Calculated properties

crystal; space group; system; measured; theory; remark; result
Hg3BeSeTe3; #25; -; -; r2SCAN; -; calculated smallest direct gap 0.155 eV
CaCuSb (calcium copper antimonide); #194; -; -; HISS; doubtful; calculated smallest direct gap 1.554 eV
Na4AuIBrCl; P2/m; +1.6% uniaxial strain along [001]; -; LDA; -; calculated smallest direct gap 2.309 eV
PbB2SiO6; #148; -; -; HSE06; -; "calculated smallest direct gap 6.073 eV; hole mass (harmonic mean over directions) 1.343 m_e; shear modulus (Hill average) 68.36 GPa; Young's modulus (Hill average) 177.1 GPa; elastic constant C11 354.9 GPa; elastic constant C12 90.07 GPa"
RbNaS (rubidium sodium sulfide); #129; in the unit cell of CsNaS; -; LDA; -; calculated smallest direct gap 2.144 eV
Ca2In4SO7; #160; -; -; r²SCAN-L; -; calculated smallest direct gap 1.726 eV
LaScCu2O2Te2; #99; -; -; HSE06; -; calculated smallest direct gap 1.827 eV
c-boron phosphide; -; uniaxial strain ε = +2% along [110]; BP (F-43m): smallest direct gap 4.25 eV (film, photo- and electroreflectance); LDA (VWN); -; calculated smallest direct gap 3.136 eV
CdHg4STe4; #44; in the unit cell of MgHg4STe4; -; HSE06; -; calculated smallest direct gap 0.160 eV
LiYPdGe (lithium yttrium palladium germanide); #216; -; -; MVS; -; calculated smallest direct gap 0.741 eV
orthorhombic zinc monoarsenide; -; -2.4% strain along the [010] axis, no transverse cell relaxation; -; r²SCAN+D3(BJ); -; calculated smallest direct gap 1.098 eV
AgCuAl2S4; I-42m; -; -; DD-RSH-CAM; -; calculated smallest direct gap 3.121 eV
CdHgZn2Se4 (cadmium mercury zinc selenide); #8; uniaxial strain ε = +2% along [100]; -; HSE06; -; "calculated smallest direct gap 1.231 eV; energy relative to the unstrained cell 1.884 meV/atom; uniaxial stress, positive in tension 1.169 GPa"
MgCaO2 (magnesium calcium oxide); #59; -; -; HSE06; -; calculated smallest direct gap 5.867 eV
CdMg3ZnS2Te3; #8; (001) plane strained biaxially by -0.8%; -; HSE06; -; calculated smallest direct gap 2.199 eV
zinc aluminate spinel; -; -; -; DD-PBE0; -; calculated smallest direct gap 7.131 eV